First-principles data

rhombohedral Al$_2$GaInN$_4$ in R$\bar{3}$m (-2% uniaxial strain parallel to [0001]) was studied in PET-OMAD-S+D3(BJ) (machine-learned potential), where its average volume per atom equals 9.3 Å³/atom.

tetragonal strontium selenate (SrSeO$_4$) in I4$_1$/a (biaxially strained by -1.5% in the (001) plane) was studied in PBEsol, where its average volume per atom equals 13.5 Å³/atom. When unstrained SrSeO4 (P21/c) is measured, the volume is 14.52 Å³/atom (diffraction).

Within PBEsol, trigonal InZn$_2$Sb$_2$ in P$\bar{3}$m1 is found to have an average volume per atom of 24.3 Å³/atom.

monoclinic GaIn$_5$As$_2$P$_2$Sb$_2$ in C2 was studied in PBEsol, where its average volume per atom equals 28.2 Å³/atom.

Within PBEsol, monoclinic WNb$_2$CN$_2$ in Pm is found to have an average volume per atom of 10.6 Å³/atom.

cubic calcium scandate (CaSc$_2$O$_4$) in Fd$\bar{3}$m was studied in r2SCAN, where its average volume per atom equals 13.3 Å³/atom. Experimentally, CaSc2O4 (Pnma) has a volume of 11.80 Å³/atom (diffraction).

orthorhombic Zr$_2$ScMg in Pmm2 was studied in SevenNet-l3i5 (machine-learned potential), where its average volume per atom equals 23.3 Å³/atom.

Within HSE06, monoclinic YInTe$_2$ in Cm is found to have an average volume per atom of 34.6 Å³/atom.

orthorhombic ordered Ga$_{0.2}$In$_{0.8}$As in Imm2 was studied in PBEsol, where its average volume per atom equals 27.0 Å³/atom.

BiSb3O8 in C2 was studied in PBEsol, where its average volume per atom equals 12.9 Å³/atom.

Within r2SCAN, tetragonal Cu$_2$AgLi$_2$ in I4/mmm is found to have an average volume per atom of 13.4 Å³/atom.

rhombohedral ordered Sn$_{0.25}$Si$_{0.75}$ in R3m was studied in PET-OMat-S (machine-learned potential), where its average volume per atom equals 23.9 Å³/atom.

monoclinic WSnZn$_2$Mg$_2$O$_8$ in C2/m was studied in r2SCAN, where its average volume per atom equals 11.5 Å³/atom.

Within r²SCAN+D3(BJ), monoclinic La$_4$Se$_3$OAt$_4$ in Cm is found to have an average volume per atom of 37.3 Å³/atom.

Within LDA, HfRhCuSn in F-43m is found to have an average volume per atom of 15.9 Å³/atom.

Within HSE06, tetragonal CuNb in P4/mmm is found to have an average volume per atom of 14.9 Å³/atom.

Within PBEsol, orthorhombic Sn$_3$Si$_6$C in Imm2 is found to have an average volume per atom of 21.5 Å³/atom.

Within r²SCAN+D4, monoclinic AuKCs$_3$I$_2$Cl in Pm is found to have an average volume per atom of 47.9 Å³/atom.

Within HSE06, tetragonal Ga$_2$Au$_4$YLa$_5$ in I4mm is found to have an average volume per atom of 26.4 Å³/atom.

orthorhombic Cs$_2$P$_2$SO$_5$ in Imm2 (biaxially strained by +2% in the (001) plane) was studied in PBEsol, where its average volume per atom equals 24.1 Å³/atom.

Within r²SCAN+rVV10, tetragonal Sn$_2$In$_4$SeS in I$\bar{4}$ is found to have an average volume per atom of 31.6 Å³/atom.

Within PBEsol, Bi12SnO20 in I23 (-1.2% uniaxial strain along [111]) is found to have an average volume per atom of 16.0 Å³/atom.

Within r²SCAN+SOC, orthorhombic Mo$_2$Ti in Cmmm is found to have an average volume per atom of 15.6 Å³/atom.

rhombohedral In$_2$BiCsBr$_6$ in R3 was studied in WC, where its average volume per atom equals 40.3 Å³/atom.

tetragonal TaLaSbO in P4/nmm was studied in SevenNet-l3i5 (machine-learned potential), where its average volume per atom equals 21.7 Å³/atom.

Within r²SCAN+D3(BJ), monoclinic Ga$_2$AlInTeSe$_3$ in Cm (biaxially strained by +1.6% in the (100) plane) is found to have an average volume per atom of 28.1 Å³/atom.

Within sX-LDA, tetragonal titanium monotelluride (TiTe) in I4$_1$md is found to have an average volume per atom of 19.9 Å³/atom. Experimentally, TiTe (P63/mmc) has a volume of 20.34 Å³/atom (diffraction).

Within HSE06+D3(BJ), monoclinic SbAsSSe$_2$ in C2/m is found to have an average volume per atom of 23.0 Å³/atom.

Within AM05, monoclinic Al$_3$MgSr$_2$ in Cm is found to have an average volume per atom of 26.2 Å³/atom. Experimentally, Al3MgSr2 (P63/mmc) has a volume of 29.69 Å³/atom (293 K, diffraction).

CaLaAuGa in F-43m was studied in HSE06, where its average volume per atom equals 25.9 Å³/atom.

Within MACE-MPA-0 (machine-learned potential), monoclinic BiLaO$_2$Se in P2$_1$/m is found to have an average volume per atom of 21.4 Å³/atom.

Within HSE06, tetragonal ordered Fe$_2$Sb$_{0.25}$As$_{0.75}$ in I4mm is found to have an average volume per atom of 15.2 Å³/atom.